Compound; Symmetry; Case; Theory; Remark; Result; lab value
MgZnTe2; Pmn21; -; DFT-r2SCAN; -; V/N 31.1 Å³/atom; -
rhombohedral BeHgMg2Se4; R3m; -; DFT-HSE06; -; calculated direct band gap 1.679 eV; -
rhombohedral Ga3VO7; R3m; -1% biaxial strain in the (11-20) plane; sX-LDA; -; calculated bandgap 4.98 eV; -
cubic NbIrSi; F-43m; -; DFT-PBEsol; -; ΔHf -0.74 eV atom⁻¹; -
Nb3SeS8; C2/m; -; rVV10; -; V/N 20.6 Å³/atom; -
tetragonal ScTiGe; P4/nmm; -; r2SCAN+SOC; -; calculated bandgap 0.00 eV; -
NiAuIn2; P4/mmm; at 10 GPa; MACE-MPA-0 (machine-learned potential); without LO-TO splitting; top zone-centre optical mode 184 cm-1; -
tetragonal HfZrInAl; P4mm; -; DFT-PBEsol; -; "near-Fermi-level density of states (DOS, window half-width ≈ 0.2 eV) 0.723 states/eV per atom; average vF 3.977 10⁵ m/s; Voigt–Reuss–Hill shear modulus 57.42 GPa; E_VRH 146.6 GPa; elastic stiffness constant C11 183.8 GPa; elastic stiffness constant C12 73.91 GPa"; -
tetragonal Mg2PtAg; P4/mmm; -; SevenNet-l3i5 (machine-learned potential); without LO-TO splitting; top zone-centre optical mode 254 cm-1; -
rhombohedral Sc3Al2N5; R-3m; -; DFT-r2SCAN; doubtful; κL along the c axis at 300 K 17.49 W/m-K; -
1T-hafnium disulphide; P-3m1; +0.75% biaxial strain in the (0001) plane; PBE0; -; calculated direct band gap 3.534 eV; -
hexagonal KYO2; P63/mmc; -; HSE06+BSE; -; "binding energy of the lowest Q = 0 exciton 0.844 eV; lowest bright exciton energy 5.122 eV; refractive index at λ = 589 nm from the Bethe–Salpeter equation 1.926"; -
orthorhombic Ta2NbAsB2; Amm2; -; DFT-HSE06; -; ΔHf -0.10 eV atom⁻¹; -
rhombohedral Au2LiZn4; R-3m; -; rev-vdW-DF2; doubtful: it includes the strain energy of another functional's geometry; ΔHf -0.27 eV atom⁻¹; -
rhombohedral RhSc2AlS6; R-3; -; DFT-PBEsol; -; calculated bandgap 0.54 eV; -
tetragonal VReAs; P4/nmm; -; DFT-r2SCAN; -; "near-Fermi-level density of states (DOS, window half-width ≈ 0.4 eV) 0.654 states/eV per atom; maximum phonon frequency at Γ (simulation cell) 353.9 cm-1"; -
A15 Nb3Sb; -; -; DFT (LDA); -; near-Fermi-level density of states (DOS, window half-width ≈ 0.4 eV) 0.737 states/eV per atom; -
BiAs2PS6; Pm; -; DFT (LDA); doubtful; reciprocal of the direction-averaged inverse hole effective mass 1.277 m_0; -
tetragonal Ta5NbSi2; P-4m2; -; PET-MAD-S 1.6 (machine-learned potential); -; Debye temperature derived from elastic moduli 305.9 K; -
monoclinic SrCaC4N4S4; C2; -; DFT-r2SCAN; -; ΔHf -0.58 eV atom⁻¹; -
Mn2B; I4/mcm; +2% biaxial strain in the (100) plane; HSEsol; -; V/N 8.4 Å³/atom; unstrained Mn2B (I4/mcm): volume 9.29 Å³/atom (diffraction)
SiSn; P63mc; -1.5% biaxial strain in the (0001) plane; DFT-HSE06; -; lowest Γ-point phonon frequency excluding acoustic modes (imaginary reported as negative) 38.08 cm-1; -
TaMoSi3C5; R3m; -; DFT-r2SCAN; -; "D_calc 6.012 g/cm3; average nearest-neighbour interatomic distance 1.929 angstrom; cell length a 3.144 angstrom; c lattice constant 40.77 angstrom; ⟨dNN⟩ (Ta site, 4-fold coordination) 2.071 angstrom"; -
tetragonal HfZrMoCo; P4mm; -; DFT-PBEsol; -; "elastic stiffness constant C12 160.1 GPa; elastic stiffness constant C13 109.8 GPa; elastic stiffness constant C33 261.8 GPa; elastic stiffness constant C44 49.22 GPa; largest on-site spin moment 0.308 μB; isotropic Poisson ratio (VRH) 0.356"; -
trigonal TlGa3Al2N6; P3m1; -; DFT-r2SCAN; -; ΔHf -0.64 eV atom⁻¹; -
tetragonal BaBe2N2; I4/mcm; -; DFT-r2SCAN; -; V/N 13.4 Å³/atom; -
tetragonal Li2Bi2O2SSe; P4mm; -; HISS+SOC; -; calculated bandgap 2.16 eV; -
Pb2CdSnS4; R-3m; -; PET-OMat-S (machine-learned potential); -; bulk modulus B 56 GPa; -
cubic KTlZn2F6; Fm-3m; -; optB88-vdW; -; bulk modulus B 77 GPa; -
tetragonal tungsten digermanide (WGe2); I4/mmm; -1% biaxial strain in the (001) plane; DFT-HSE06; -; V/N 14.7 Å³/atom; -
trigonal InAlN2; P3m1; -0.75% uniaxial strain along [0001]; DFT-PBEsol; -; calculated bandgap 0.68 eV; Al0.5In0.5N (alloy, wurtzite, P63mc): optical gap 2.56 eV (film, sputtered on sapphire, degenerate n-type 10^20-10^21 cm-3, Burstein-Moss shifted)
tetragonal Al2S2Se; I41md; -; DFT-r2SCAN; -; reciprocal of the direction-averaged inverse hole effective mass 1.922 m_0; -